Task: estimate the HSE06 result for ErCrTeO6 in P-31c.
Answer: Young's modulus calculated with HSE06 223 GPa, shear modulus calculated with the HSE06 hybrid functional 87 GPa and B 169.2 GPa

Q: What does HSE06 give for Li2MnV3O8 in R3?
A: The Young's modulus calculated with HSE06 is 139 GPa, the shear modulus μ is 52.7 GPa and the Heyd–Scuseria–Ernzerhof (HSE06) bulk modulus B is 125 GPa.

Q: What does HSE06 give for FeSbO4 in Cmmm?
A: The Young's modulus calculated with HSE06 is 271 GPa, the shear modulus μ is 105.9 GPa and the Heyd–Scuseria–Ernzerhof (HSE06) bulk modulus B is 205 GPa.

Task: estimate the HSE06 result for Gd3YO6 in Ia-3.
Answer: Young's modulus calculated with HSE06 163 GPa, shear modulus calculated with the HSE06 hybrid functional 62 GPa, Heyd–Scuseria–Ernzerhof (HSE06) bulk modulus B 142 GPa and ratio of Young's modulus to density 23.2 GPa cm³/g

Task: estimate the HSE06 result for Mn2Fe3Cr(PO4)6 in P1.
Answer: Young's modulus calculated with HSE06 140 GPa, shear modulus calculated with the HSE06 hybrid functional 53 GPa and B 127.6 GPa

Task: estimate the HSE06 result for Co2Mn3O8 in Pmn21.
Answer: Young's modulus calculated with HSE06 186 GPa, shear modulus calculated with the HSE06 hybrid functional 71 GPa, Heyd–Scuseria–Ernzerhof (HSE06) bulk modulus B 167 GPa and ratio of Young's modulus to density 35.6 GPa cm³/g

Q: What does HSE06 give for beta-Si3N4?
A: The Young's modulus calculated with HSE06 is 335 GPa, the shear modulus μ is 130.6 GPa, the Heyd–Scuseria–Ernzerhof (HSE06) bulk modulus B is 257 GPa and the Poisson's ratio ν (polycrystalline) is 0.283.
Measurements on it find a Young's modulus of 304 GPa (β, ceramic, sintered), a shear modulus of 123 GPa (β) and a bulk modulus of 225 GPa (β, ceramic, sintered with 2 wt% Al2O3 and 6 wt% Y2O3, over 99.5% dense).

Q: What does HSE06 give for Si?
A: The Young's modulus calculated with HSE06 is 167 GPa, the shear modulus μ is 68.7 GPa, the Heyd–Scuseria–Ernzerhof (HSE06) bulk modulus B is 98 GPa and the Poisson's ratio ν (polycrystalline) is 0.216.
When Si (Fd-3m) is measured, the Young's modulus is 179 GPa, the shear modulus is 68.1 GPa (treated as isotropic solid) and the bulk modulus is 97.7 GPa.

Q: What does HSE06 give for FeWO4 in P-1?
A: The Young's modulus calculated with HSE06 is 154 GPa, the shear modulus calculated with the HSE06 hybrid functional is 58 GPa, the Heyd–Scuseria–Ernzerhof (HSE06) bulk modulus B is 143 GPa and the ratio of Young's modulus to density is 20.6 GPa cm³/g.
In the lab, FeWO4 (P2/c) shows a bulk modulus of 136 GPa (powder, high-pressure XRD to 20 GPa).

Q: What does HSE06 give for BaLa2Sc2O7 in P42/mnm?
A: The Young's modulus calculated with HSE06 is 188 GPa, the shear modulus calculated with the HSE06 hybrid functional is 74 GPa and the B is 141.5 GPa.